| Compound | Symmetry | Case | Method | Remark | Result | observed |
|---|---|---|---|---|---|---|
| Ga3P2As | Imm2 | - | PBEsol+D3 | - | formation energy per atom -0.37 eV atom⁻¹ | - |
| Zn2CdSe3 | Cmc21 | - | DFT (LDA) | - | hole effective mass (harmonic mean over directions) 0.199 m₀ | - |
| Sr₂ZrRuO₆ | P4/mmm | at 8 GPa | RPBE | - | near-EF spin polarization -7.06 % | - |
| alpha-quartz GeO₂ | - | ε_[11̄00] = -1.5%, uniaxial | SevenNet-0 (machine-learned potential) | - | total energy per atom referenced to zero strain 0.498 meV/atom; uniaxial normal stress (compression negative) -0.746 GPa | - |
| GaAlO₃ | Cm | at 1.5 GPa | DFT-PBEsol | - | a 11.99 angstrom; unit cell dimension b 2.976 angstrom; unit cell dimension c 5.726 angstrom; volumetric mass density 4.844 g/cm3; ⟨dNN⟩ 1.823 angstrom; minimum distance from Ga to its nearest neighbors 1.815 angstrom | - |
| CdHgSTe | P3m1 | - | SevenNet-l3i5 (machine-learned potential) | without LO-TO splitting | top zone-centre optical mode 239 cm⁻¹ | - |
| Ta₂SnTiO₈ | I4̄2m | - | DFT-PBE | - | cell volume per atom 11.9 Å^3/atom | - |
| thiospinel Co₃S₄ | - | - | DFT-PBEsol | - | N(E) within ~0.4 eV of EF 0.672 states/eV per atom | - |
| Ba₂NiCrO₆ | P4/mmm | - | LDA+U | - | N(E) within ~0.2 eV of EF 0.418 states/eV per atom; near-EF spin polarization -13.94 %; highest spin magnetic moment among all atomic sites 0.761 μ_B | - |
| GaS | - | freestanding sheet | PBE0@PBE | - | E_vac − E_VBM 7.16 eV | - |
| B4C2Sn | R3m | - | DFT (LDA) | - | N(E) within ~0.2 eV of EF 0.172 states/eV per atom | - |
| Rb₂MnHgF₆ | I4/mmm | - | PBE+U | - | formation energy per atom -2.64 eV atom⁻¹ | - |
| BiScO₃ | P3m1 | - | DFT (r2SCAN) | - | calculated Eg 1.80 eV | - |
| CdGeI₄ | - | freestanding sheet | DFT-PBE | - | formation energy per atom -0.65 eV atom⁻¹ | - |
| BVO₄ | I4̄ | at 4 GPa | GW (G₀W₀@PBEsol) | - | calculated Eg 5.15 eV | - |
| PbSnO₃ | Amm2 | - | WC | - | calculated minimum vertical band gap 1.837 eV | PbSnO3 (Fd-3m): band gap = 2.8 eV (powder, UV-vis diffuse reflectance) |